tetragonal InTlTe2 in I4/mcm by r²SCAN0 => computed least direct gap 2.06 eV
distorted rutile MoO2 by revTPSS => formation energy -1.89 eV per atom; vs measured: formation enthalpy = -588.9 kJ/mol (298 K)
CuCrO2 in R-3m by PBEsol (remark: the highest polar mode's) => TO phonon at Γ 688 cm⁻¹
Cr3C2 in Pnma by r²SCAN => volume 8.9 Å³ per atom; vs measured: volume = 9.02 Å³/atom (diffraction)
FeDyO3 orthoferrite by r²SCAN+D3 => formation energy -2.88 eV per atom; vs measured: formation enthalpy = -1379 kJ/mol (compiled experimental thermochemistry)
CoSc2 in I4/mcm by PBEsol => lattice constant a 6.214 Å; vs measured: a = 6.374, c = 5.616 Å (CuAl2 type)
KI in Fm-3m by BLYP (remark: of the electrons alone, at long wavelengths) => refractive index 1.64, birefringence 0.000; vs measured: refractive index = 1.677 (rock-salt)
Ni13Nd3B2 in P6/mmm by PBE0 => formation energy -0.35 eV per atom
CsCl-type TlBr in Pm-3m by PBE0 => isotropic shear modulus 8.40 GPa, isotropic Young's modulus 22.2 GPa, isotropic Poisson's ratio 0.324, elastic constant C11 38.2 GPa, elastic constant C12 12.5 GPa, elastic constant C13 12.5 GPa; vs measured: shear modulus = 8.9 GPa, Young's modulus = 23 GPa, Poisson's ratio = 0.323 (CsCl type, single crystal, 298 K, Hill average of single-crystal constants, ultrasonic pulse), C11 = 37.8 GPa (cubic, single crystal, 293 K), C12 = 14.8 GPa (cubic, single crystal, 298 K)
tetragonal USi2 by HSEsol => lattice constant a 3.895 Å, lattice constant c 14.537 Å; vs measured: a = 3.98 Å (X-ray diffraction)
Cu2Mg in Fd-3m by B3LYP => lattice constant a 7.133 Å; vs measured: a = 7.048 Å (C15)
MnIrSn in F-43m by r²SCAN+rVV10 => formation energy -0.32 eV per atom
Ba4Ge3S9Cl2 in P63 by PBEsol => computed least direct gap 2.56 eV; vs measured: band gap = 2.91 eV (hexagonal)
defect pyrochlore AgSbO3, r2SCAN-optimized structure by CAM-B3LYP => computed band gap 5.20 eV; vs measured: band gap = 2.3 eV (powder, spectroscopic ellipsometry)
rock-salt RbI in Fm-3m by AM05 => computed band gap 3.87 eV; vs measured: band gap = 5.8 eV
CdTl4I6 in P4/mnc by vdW-DF-cx => formation energy -0.61 eV per atom
Na2Ti6O13 in C2/m by r²SCAN => formation energy -3.15 eV per atom; vs measured: formation enthalpy = -6320 kJ/mol (powder, 298.15 K, hydrofluoric acid solution calorimetry)
pseudo-hollandite Cr5TlSe8 by PBEsol => magnetic moment 0.21 μB per atom
A15 GaCr3 by PBE => formation energy -0.04 eV per atom; vs measured: formation enthalpy = -47.1 kJ/mol, or -0.122 eV per atom (give or take 0.019, by high-temperature direct synthesis calorimetry)
Li2CdGeS4 in Pmn21, on the r2SCAN structure by r²SCAN with independent particles and HSE06's gap, where absorption reaches 1 per μm => computed optical gap 3.55 eV; vs measured: band gap = 3.05 eV (powder, diffuse reflectance)
CsCl-type MgLa by rVV10 => formation energy -0.12 eV per atom; vs measured: formation enthalpy = -24.3 kJ/mol (β-brass type, 292 K)
Ta2NiBa3O9 in P-3m1 by r²SCAN0 => computed band gap 6.16 eV
Tl2Hg3S4 in C2/c, on the r2SCAN+rVV10 structure by G0W0 from PBE => computed band gap 2.26 eV; vs measured: optical gap = 2.05 eV (at an unstated temperature)
1T-ZrSe2, geometry from r2SCAN plus rVV10 nonlocal correlation by an optimally tuned hybrid with spin-orbit coupling => computed band gap 0.91 eV; vs measured: band gap = 1.2 eV (1T)